DFT results

CeOsSi3 [I4mm, #107]
functional: r2SCAN
remark: metallic, and in good metals electrons carry most of the heat
ratio of bulk to shear moduli (K/G): 1.72
longitudinal sound velocity: 5.30 km/s
shear wave velocity: 3.03 km/s
average sound speed v_avg: 3.37 km/s
T_D: 385 K
κ_min: 0.93 W/m·K

BaPdGa6 [P4/mmm, #123]
functional: r2SCAN
remark: metallic, and in good metals electrons carry most of the heat
ratio of bulk to shear moduli (K/G): 2.02
longitudinal sound velocity: 4.09 km/s
shear wave velocity: 2.23 km/s
average sound speed v_avg: 2.49 km/s
T_D: 272 K
κ_min: 0.64 W/m·K

Mg2In5 [P4/mbm]
functional: r2SCAN
remark: metallic, and in good metals electrons carry most of the heat
ratio of bulk to shear moduli (K/G): 2.89
longitudinal sound velocity: 3.28 km/s
shear wave velocity: 1.60 km/s
average sound speed v_avg: 1.79 km/s
T_D: 184 K
κ_min: 0.43 W/m·K

LaFeAsO [P4/nmm, #129]
functional: r2SCAN
ratio of bulk to shear moduli (K/G): 1.79
longitudinal sound velocity: 4.71 km/s
shear wave velocity: 2.67 km/s
average sound speed v_avg: 2.96 km/s
T_D: 335 K
κ_min: 0.80 W/m·K
experimental value: Debye temperature = 320 K (in the orthorhombic, antiferromagnetic phase, from the low-temperature heat capacity, on single crystals)

TlTcH2Cl8 [C2/m, #12]
functional: r2SCAN+rVV10
ratio of bulk to shear moduli (K/G): 1.60
longitudinal sound velocity: 2.61 km/s
shear wave velocity: 1.52 km/s
average sound speed v_avg: 1.69 km/s
T_D: 176 K
κ_min: 0.38 W/m·K

Y2MoMnSi2C [Cm, #8]
functional: r2SCAN
remark: metallic, and in good metals electrons carry most of the heat
ratio of bulk to shear moduli (K/G): 1.63
longitudinal sound velocity: 6.19 km/s
shear wave velocity: 3.59 km/s
average sound speed v_avg: 3.99 km/s
T_D: 462 K
κ_min: 1.1 W/m·K

CrCo3P4 [Pm, #6]
functional: r2SCAN
remark: metallic, and in good metals electrons carry most of the heat
ratio of bulk to shear moduli (K/G): 1.39
longitudinal sound velocity: 7.29 km/s
shear wave velocity: 4.42 km/s
average sound speed v_avg: 4.89 km/s
T_D: 645 K
κ_min: 1.8 W/m·K

NdCr4Al8 [I4/mmm, #139]
functional: r2SCAN
remark: metallic, and in good metals electrons carry most of the heat
ratio of bulk to shear moduli (K/G): 1.14
longitudinal sound velocity: 6.89 km/s
shear wave velocity: 4.38 km/s
average sound speed v_avg: 4.82 km/s
T_D: 563 K
κ_min: 1.3 W/m·K

BaHoFe2O5 [Pmma]
functional: r2SCAN+U
ratio of bulk to shear moduli (K/G): 2.26
longitudinal sound velocity: 5.69 km/s
shear wave velocity: 3.00 km/s
average sound speed v_avg: 3.35 km/s
T_D: 425 K
κ_min: 1.2 W/m·K

LaAuS2 [P21/m, #11]
functional: r2SCAN+rVV10
ratio of bulk to shear moduli (K/G): 2.45
longitudinal sound velocity: 3.12 km/s
shear wave velocity: 1.60 km/s
average sound speed v_avg: 1.80 km/s
T_D: 177 K
κ_min: 0.39 W/m·K

MnTiSe4 [C2/m]
functional: r2SCAN+rVV10
remark: metallic, and in good metals electrons carry most of the heat
ratio of bulk to shear moduli (K/G): 1.77
longitudinal sound velocity: 3.36 km/s
shear wave velocity: 1.91 km/s
average sound speed v_avg: 2.12 km/s
T_D: 227 K
κ_min: 0.52 W/m·K

RbV3O6(SeO3)2 [P63, #173]
functional: r2SCAN
ratio of bulk to shear moduli (K/G): 1.82
longitudinal sound velocity: 4.27 km/s
shear wave velocity: 2.41 km/s
average sound speed v_avg: 2.68 km/s
T_D: 331 K
κ_min: 0.87 W/m·K

BaIr3Zn2 [P6/mmm]
functional: r2SCAN
remark: metallic, and in good metals electrons carry most of the heat
ratio of bulk to shear moduli (K/G): 3.65
longitudinal sound velocity: 3.98 km/s
shear wave velocity: 1.78 km/s
average sound speed v_avg: 2.01 km/s
T_D: 228 K
κ_min: 0.61 W/m·K

LaPdGa2Al [I-4m2, #119]
functional: r2SCAN
remark: metallic, and in good metals electrons carry most of the heat
ratio of bulk to shear moduli (K/G): 2.33
longitudinal sound velocity: 4.63 km/s
shear wave velocity: 2.42 km/s
average sound speed v_avg: 2.71 km/s
T_D: 299 K
κ_min: 0.72 W/m·K

Ca3Al4Si6 [P-3m1, #164]
functional: r2SCAN
remark: metallic, and in good metals electrons carry most of the heat
ratio of bulk to shear moduli (K/G): 1.49
longitudinal sound velocity: 7.15 km/s
shear wave velocity: 4.26 km/s
average sound speed v_avg: 4.72 km/s
T_D: 508 K
κ_min: 1.1 W/m·K

Cu2ScAlO4 [P-3m1]
functional: r2SCAN
ratio of bulk to shear moduli (K/G): 2.72
longitudinal sound velocity: 7.11 km/s
shear wave velocity: 3.53 km/s
average sound speed v_avg: 3.96 km/s
T_D: 526 K
κ_min: 1.6 W/m·K

Sc12Ni6Au [Im-3, #204]
functional: r2SCAN
remark: metallic, and in good metals electrons carry most of the heat
ratio of bulk to shear moduli (K/G): 2.95
longitudinal sound velocity: 4.87 km/s
shear wave velocity: 2.36 km/s
average sound speed v_avg: 2.65 km/s
T_D: 297 K
κ_min: 0.76 W/m·K

Sr3V2H2O5 [Immm, #71]
functional: r2SCAN
ratio of bulk to shear moduli (K/G): 1.51
longitudinal sound velocity: 6.82 km/s
shear wave velocity: 4.05 km/s
average sound speed v_avg: 4.48 km/s
T_D: 578 K
κ_min: 1.6 W/m·K

CaI2 [P-3m1, #164]
functional: r2SCAN+rVV10
ratio of bulk to shear moduli (K/G): 1.75
longitudinal sound velocity: 2.48 km/s
shear wave velocity: 1.42 km/s
average sound speed v_avg: 1.57 km/s
T_D: 137 K
κ_min: 0.25 W/m·K

Sr2Ir4Ga3Sn [P-4m2]
functional: r2SCAN
remark: metallic, and in good metals electrons carry most of the heat
ratio of bulk to shear moduli (K/G): 3.04
longitudinal sound velocity: 4.02 km/s
shear wave velocity: 1.92 km/s
average sound speed v_avg: 2.16 km/s
T_D: 238 K
κ_min: 0.60 W/m·K

K2CoS2 [Ibam, #72]
functional: r2SCAN+rVV10
ratio of bulk to shear moduli (K/G): 2.47
longitudinal sound velocity: 4.27 km/s
shear wave velocity: 2.19 km/s
average sound speed v_avg: 2.45 km/s
T_D: 250 K
κ_min: 0.56 W/m·K

BaLa2Te4 [Pnma, #62]
functional: r2SCAN+rVV10
ratio of bulk to shear moduli (K/G): 1.96
longitudinal sound velocity: 3.33 km/s
shear wave velocity: 1.84 km/s
average sound speed v_avg: 2.05 km/s
T_D: 182 K
κ_min: 0.35 W/m·K

Hf3Au [Pm-3n, #223]
functional: r2SCAN
remark: metallic, and in good metals electrons carry most of the heat
ratio of bulk to shear moduli (K/G): 2.04
longitudinal sound velocity: 3.86 km/s
shear wave velocity: 2.10 km/s
average sound speed v_avg: 2.34 km/s
T_D: 256 K
κ_min: 0.61 W/m·K

La3RhGa3Ge2 [P-62m, #189]
functional: r2SCAN
remark: metallic, and in good metals electrons carry most of the heat
ratio of bulk to shear moduli (K/G): 1.86
longitudinal sound velocity: 4.18 km/s
shear wave velocity: 2.34 km/s
average sound speed v_avg: 2.60 km/s
T_D: 274 K
κ_min: 0.62 W/m·K